First-principles data

Formula; Space group; Case; measured; Functional; Volume [Å3/atom]
Ca1 O2 Zn1; P-4m2; -; -; PBEsol; 12.9
Mo3 S5 Se3 Ti1; P3m1; -; -; rVV10; 19.7
Al4 Pt4 Ta1 V3; P-43m; -; -; BEEF-vdW; 17.6
Bi2 Cu1 Ga3 Se2; P-4m2; -; -; r2SCAN+D4; 26.5
Mo3 S3 Se2 Te1; P3m1; -0.8% axial strain in the [1-100] direction; -; HSE06+D3(BJ); 18.2
Al2 Mo3 Si4; C2; -; -; r2SCAN; 13.9
L12 ZrRh3; -; -; volume = 15.06 Å³/atom (diffraction); PBEsol; 14.9
O4 Pb2 Ta1; I4/mmm; at 2 GPa; -; HSE06; 15.0
S1 Se1 Zr1; P21/m; ε_biax = -0.75% in the (100) plane; -; r2SCAN+D3(BJ); 24.0
W4Mo; Fmmm; +0.8% uniaxial strain along [010]; -; r2SCAN; 15.9
ordered GeS0.5Te1.5; Cm; -; -; rVV10; 32.9
Ni2 Pd1 Pt1 V2; Pmm2; ε_biax = -1.5% in the (100) plane; -; OFR2; 12.4
Al3 As4 B1; R3m; -; -; PBEsol; 20.6
Ba4 P1 Pt1; P2/m; -; -; PBEsol; 45.6
Co1 Cu1 In3; P3m1; ε_biax = +1% in the (11-20) plane; -; PBEsol; 18.0
ordered AlP0.75Sb0.25; Amm2; -3.6% axial strain in the [100] direction; -; PET-OMAD-S (machine-learned potential); 22.0
Ge2 S2 Se1 Sn1; Cm; -; -; HSE06; 23.3
Hg1 Li2 Se4 Si1; I-42m; -; -; rev-vdW-DF2; 24.3
O6 Sn1 Sr1 W1; P312; -; -; MS-PBEl; 15.1
monoclinic Cu2SiS3; Cc; +2.4% axial strain in the [001] direction; -; r2SCAN; 17.6
Mo7 Nb1; I4/mmm; -; -; r2SCAN; 15.9
Ca2 Cd1 O3; P-3m1; -; -; LDA; 12.8
H1 La1 S1; P-6m2; -; -; rSCAN; 18.4
Sc2GeTe; R3m; -; -; SG4; 22.7
ordered Ba0.25Sr0.5Ca0.25O; Cmmm; ε_biax = -0.8% in the (001) plane; -; rigid-ion Morse (force field); 16.7
pyrite-type PbO2; Pa-3; -; PbO2 (P42/mnm): volume = 13.88 Å³/atom (diffraction); LAK; 13.4
Cs1 In1 Te2; I-4m2; -; Cs1 In1 Te2 (C2/c): volume = 42.56 Å³/atom (293 K, diffraction); MACE-MPA-0 (machine-learned potential); 41.8
ordered BaGe0.5Si0.5N2; I-4; -; -; r2SCAN+D3(BJ); 14.9
In1 Li1 O2; R-3m; -; -; r2SCAN; 10.9
Fr2CuAgO4; Amm2; +2% uniaxial strain along [100]; -; PBEsol; 23.9
Au1 Zn1; P-3m1; 3:3 superlattice; Au1 Zn1 (Pm-3m): volume = 15.58 Å³/atom (diffraction); r2SCAN+SOC; 15.9
N3 Nb1 Si1 Zr1; P3m1; -; -; HSE12s; 9.8